Computed values

According to PBEsol, monoclinic ordered Sc0.5In0.5N [C2/m] has a calculated smallest direct gap of 1.401 eV.

According to PBE, orthorhombic Mg2AuIn [Pmm2] ((010) biaxial strain, ε∥ = +2%, ε⊥ = 0) has a calculated band gap of 0.00 eV.

At the PBE level, α-NaAlO2 [R-3m] (+1% uniaxial strain along [1-100]) (remark: without LO-TO splitting) shows a highest-frequency Γ mode without LO–TO splitting of 647 cm-1.

According to SevenNet-0+D3(BJ) (machine-learned potential), tetragonal LiBiO2 [I41/amd] has a lowest zone-center optical phonon frequency (negative if imaginary) of -142.8 cm-1.

At the revPBE+D3(BJ) level, wurtzite indium(III) nitride [P63mc] shows a volume of 15.9 Å³/atom. As measured, it has a volume of 15.39 Å³/atom (diffraction).

At the PBE level, trigonal YIn2N3 [P-3m1] shows a G_VRH of 83.78 GPa, a VRH-averaged elastic modulus E of 213.1 GPa, a single-crystal elastic constant C11 of 297.6 GPa, a single-crystal elastic constant C12 of 97.20 GPa and a single-crystal elastic constant C13 of 80.23 GPa.

At the PBE level, trigonal Cd3BeSe2Te2 [P3m1] shows a formation enthalpy of -0.47 eV per atom.

At the CHGNet 0.3.0 (machine-learned potential) level, orthorhombic ordered Sn0.5Si0.5O2 [Cmmm] (+2% biaxial strain parallel to (001)) shows a volume of 10.4 Å³/atom.

At the PBE level, hexagonal Ta4Ru2C3N3 [P-62m] (+1.5% biaxial strain parallel to (10-10)) (remark: doubtful) shows a N(E) within ~0.4 eV of EF of 0.563 states/eV per atom.

At the PBE level, GaAlP2 [R3m] (+1% biaxial strain in the (11-20) plane) shows a lattice constant a of 3.918 angstrom, a unit cell dimension c of 77.02 angstrom, a volumetric mass density of 3.112 g/cm^3, a mean nearest-neighbour distance of 2.390 angstrom, a shortest P–neighbor distance in the first coordination shell of 2.387 angstrom and a maximum first-shell P–neighbour separation r_max of 2.408 angstrom.

According to MACE-MPA-0 (machine-learned potential), rhombohedral Ge2Si3C3Sn2 [R3m] has a bulk modulus B0 of 105 GPa.

According to MACE-MPA-0 (machine-learned potential), orthorhombic Ti2CSi [Pmmn] (remark: without LO-TO splitting) has a highest-frequency Γ mode without LO–TO splitting of 628 cm-1.